Computed values

According to r2SCAN, perovskite potassium cobalt trifluoride [Pm-3m] has a ΔH_f of -2.62 eV atom⁻¹. According to revPBE+D3, tin tetrafluoride [I4/mmm] has a ΔH_f of -2.30 eV atom⁻¹. Measurements on it find a formation enthalpy of -1188 kJ/mol (298.15 K). According to vdW-DF3-opt2, PrB6 [Pm-3m] has a ΔH_f of -0.49 eV atom⁻¹. According to optB86b-vdW, ferroelectric sodium nitrite has a ΔH_f of -1.00 eV atom⁻¹. In experiments on NaNO2 (Imm2), the formation enthalpy is -358.7 kJ/mol (298 K). According to PBE+D3, In4Te3 [Pnnm] has a ΔH_f of -0.25 eV atom⁻¹. As measured, it has a formation enthalpy of -0.3487 eV/atom (powder, 298.15 K, bomb calorimetry of the reaction with Te to InTe). According to PET-MAD (a learned potential that was trained on r2SCAN), at its own relaxed structure and not DFT's, beta-lithium aluminide has a ΔH_f of -0.19 eV atom⁻¹. Experiment gives it a formation enthalpy of -13 kcal/mol, or -0.282 eV/atom (298 K). According to PBE0, iodine chloride [P2_1/c] (remark: it relaxed far from the starting structure) has a ΔH_f of -0.15 eV atom⁻¹. In the lab, it shows a formation enthalpy of -8 kcal/mol (298 K). According to PBE+D3, scheelite-type barium molybdate(VI) has a ΔH_f of -2.60 eV atom⁻¹. Experiment gives BaMoO4 (I41/a) a formation enthalpy of -370 kcal/mol (298 K). According to LDA, spodumene (AlLiSi2O6) has a ΔH_f of -3.14 eV atom⁻¹. As measured, AlLiSi2O6 (C2/c) has a formation enthalpy of -3055 kJ/mol (α-spodumene). At the r2SCAN+D3 level, C15 Al2Ca shows a ΔH_f of -0.37 eV atom⁻¹. In the lab, it shows a formation enthalpy of -100 kJ/mol, or -0.346 eV/atom. According to PBE0, C15 YFe2 [Fd-3m] has a ΔH_f of 0.11 eV atom⁻¹. According to MS2, In2Li2SiSe6 [Cc] has a ΔH_f of -0.78 eV atom⁻¹. According to LDA, α-tricadmium diarsenide [I4_1/acd] has a ΔH_f of -0.03 eV atom⁻¹. Experiment gives it a formation enthalpy of -41.84 kJ/mol (tetragonal, 298 K). According to BLYP, alpha-trimagnesium dibismuthide has a ΔH_f of -0.31 eV atom⁻¹. In the lab, it shows a formation enthalpy of -155 kJ/mol (La2O3 type (D5_2), 298 K). At the r2SCAN level, cotunnite-type lead dibromide shows a ΔH_f of -1.07 eV atom⁻¹. In the lab, PbBr2 (Pnma) shows a formation enthalpy of -0.9628 eV/atom (orthorhombic, 298 K). At the LDA level, AlB2-type YB2 [P6/mmm] shows a ΔH_f of -0.64 eV atom⁻¹. At the rev-vdW-DF2 level, CsBi3Se5 [Pnma] shows a ΔH_f of -0.59 eV atom⁻¹. According to r2SCAN-L, tetragonal thallium monoselenide has a ΔH_f of -0.37 eV atom⁻¹. Experiment gives it a formation enthalpy of -14.65 kcal/mol (298 K). According to optB86b-vdW, yttrium tritelluride [Cmcm] has a ΔH_f of -0.96 eV atom⁻¹. According to r2SCAN+rVV10, corrected for spin-orbit coupling, Cd4P2I3 [Pbca] has a ΔH_f of -0.43 eV atom⁻¹. According to revPBE, delafossite copper indium oxide has a ΔH_f of -1.01 eV atom⁻¹. According to r2SCAN+D3, Zn3In2S6 [P3m1] has a ΔH_f of -0.81 eV atom⁻¹. At the optB88-vdW level, jeppeite (potassium hexatitanate) [C2/m] shows a ΔH_f of -3.21 eV atom⁻¹. According to vdW-DF-cx, GdPd3 intermetallic [Pm-3m] has a ΔH_f of -0.86 eV atom⁻¹. Experiment gives it a formation enthalpy of -319 kJ/mol, or -0.826 eV/atom (powder, direct synthesis calorimetry). At the r2SCAN-L level, NaBa2Cu3S5 (sodium barium copper sulfide) [C2/m] shows a ΔH_f of -1.15 eV atom⁻¹. At the rVV10 level, tungsten oxide tetrafluoride [P-1] shows a ΔH_f of -2.70 eV atom⁻¹. In the lab, WOF4 (C2/m) shows a formation enthalpy of -1394.4 kJ/mol, or -2.4087 eV/atom (298.15 K). According to MACE-MPA-0 (a learned potential that was trained on PBE), at its own relaxed structure and not DFT's, yttrium(III) chloride [C2/m] has a ΔH_f of -2.29 eV atom⁻¹. When it is measured, the formation enthalpy is -1006 kJ/mol (298 K, solution calorimetry in 4 N HX). At the HSE06 level, tetragonal sodium tetrathioantimonate [P-42_1c] shows a ΔH_f of -0.86 eV atom⁻¹. According to PET-OMat (a learned potential that was trained on PBE), at its own relaxed structure and not DFT's, neodymium tetraboride [P4/mbm] has a ΔH_f of -0.55 eV atom⁻¹. Experiment gives it a formation enthalpy of -266 kJ/mol (give or take 0.016, at 298 K). At the LAK level, AuCu3-type Pd3La shows a ΔH_f of -0.77 eV atom⁻¹. At the PET-OMat (a learned potential that was trained on PBE), at its own relaxed structure and not DFT's level, Zr2Ag intermetallic [I4/mmm] shows a ΔH_f of -0.12 eV atom⁻¹. According to PET-OMATPES (a learned potential that was trained on r2SCAN), at its own relaxed structure and not DFT's, B19 PdTi [Pmma] has a ΔH_f of -0.56 eV atom⁻¹.